Calculated properties

When monoclinic Al4CdAs4Se (Cm) is calculated with r2SCAN+rVV10, the total magnetic moment per atom is 0.0 μB/atom.
We ran hybrid DFT (HSE06) on Y3InO6 (R-3) (remark: with a line 98% as strong at 328 cm⁻¹) and found that its wavenumber of the strongest Raman band above 50 cm⁻¹ at the HSE06 level is 436 1/cm.
When the (121) surface of Sr2CaSb2 (Ibam) is calculated with r2SCAN+rVV10, the surface energy per unit area is 0.6 J/m2.
When YAl2Ge2 (P-3m1) is calculated with DFT (r2SCAN), the V/N is 21 Å³ per atom. Measurements on it find a volume of 20.52 Å³/atom (diffraction).
When Ti5Si3B (P63/mcm) is calculated with DFT (r2SCAN), the heat of formation is -0.8 eV atom⁻¹.
We ran Boltzmann equation in the hybrid HSE06 on monoclinic NbScCa2O6 (P2_1/c) and found that its off-diagonal share of the lattice thermal conductivity at 300 K in an HSE06 BTE calculation is 15.31 %, its ratio of largest to smallest principal lattice thermal conductivity at 300 K from the phonon Boltzmann equation at the HSE06 level is 1.10, its min. principal κL (300 K, BTE, HSE06) is 4.62 W m⁻¹ K⁻¹, its mode-averaged phonon linewidth normalized by frequency at 300 K with the HSE06 hybrid functional is 2.5 % and its HSE06-BTE ⟨κl⟩ at 300 K is 4.85 W m⁻¹ K⁻¹.
We ran BSE on r2SCAN on monoclinic Sn2OF5 (C2/m) and found that its X-ray linear dichroism (XLD) at the fluorine K edge is 1.76 Mb and its BSE depth of the lowest-energy F K-edge XAS peak below the CBM is 1.6 eV.
When triclinic Mo5Cu4O17 (P-1) is calculated with hybrid DFT (HSE06), the heat of formation is -1.5 eV atom⁻¹.
We ran DFT (r2SCAN) on cubic In3Pu (Pm-3m) and found that its V/N is 25 Å³ per atom.
We ran r2SCANh on Ag2InBSe4 (I-4) and found that its V/N is 23 Å³ per atom.
When tetragonal In4MgSc3 (I4/mmm) is calculated with r2SCAN+rVV10, the calculated band gap is 0.0 eV.
We ran DFT (r2SCAN) on the (100) surface of YNi2Ga5 (Immm) (no spin) and found that its workfunction is 4.5 eV.
When monoclinic TiHf2O6 (P2_1/c) is calculated with r2SCAN0, the static dielectric constant ε0 is 25.
We ran DFT (r2SCAN) on the (211) surface of Mg3ZnSe4 (P-43m) and found that its surface energy per unit area is 0.7 J/m2.
When Sr2Bi4Ti5O18 (P1) is calculated with r2SCAN, on the structure from HSE06, of the electrons alone, at long wavelengths, the n_r2SCAN is 2.383 and the birefringence calculated with r²SCAN is 0.088.
When cubic AuPt6Sb (Fm-3m) is calculated with rev-vdW-DF2, the heat of formation is -0.1 eV atom⁻¹.
When a (1 0 5)-oriented surface of tetragonal Cd2CuBSe4 (I-4) is calculated with DFT (r2SCAN), the surface energy per unit area is 0.5 J/m2.
We ran DD-RSH-CAM with spin-orbit coupling on Sr5Nb4O15 (P-3m1) and found that its calculated band gap is 5.1 eV. As measured, Sr5Nb4O15 (P-3c1) has an optical gap of 4.04 eV (at an unstated temperature, from the onset of diffuse reflectance, on a powder).
When monoclinic Zn2Ge2AsP3 (C2) (temperature: 300, grain: 50, mass of: As, mass: 31.0) is calculated with Boltzmann equation in r2SCAN+rVV10, with As's mass set to 31, the average lattice thermal conductivity at 300 K for a grain size of 50 nm (BTE, r2SCAN, atomic mass of one element modified) is 7.54 W m⁻¹ K⁻¹.
When tetragonal Al2Ru2LaB (P4/mmm) is calculated with linear response in r2SCAN, the λ is 0.23.
When monoclinic MoSr3N4 (C2/c) is calculated with DFT (r2SCAN), the total magnetic moment per atom is 0.0 μB/atom.
We ran rev-vdW-DF2 on ikunolite (Bi4S3) and found that its density ρ is 7.79 g cm⁻³, its energy relative to the most stable decomposition products is 28 meV/atom and its density of states at the Fermi level is 0.16 per eV per atom. Experimentally, Bi4S3 (R-3m) has a density of 7.97 g/cm³ (ikunolite).
When orthorhombic ZnLa3O6 (Cmc2_1) is calculated with DFT (r2SCAN), the heat of formation is -3.0 eV atom⁻¹.
We ran r2SCAN+rVV10 on orthorhombic Pb3BaTe4 (Cmmm) and found that its density ρ is 7.23 g cm⁻³, its energy relative to the most stable decomposition products is 29 meV/atom and its atomization energy per atom is 3.56 eV atom⁻¹.